{"compound": "AgAlSe2", "space_group": "P3m1", "method": "r²SCAN+rVV10", "average volume per atom [Å³ per atom]": 21.1, "observed": "AgAlSe2 (I-42d): volume = 23.83 Å³/atom (diffraction)"}
{"compound": "AlAgGeSe₄", "space_group": "I4̄", "method": "an optimally tuned hybrid with spin-orbit coupling", "theoretical Eg [eV]": 2.93, "observed": "AlAgGeSe4 (phase not stated): band gap = 2.02 eV"}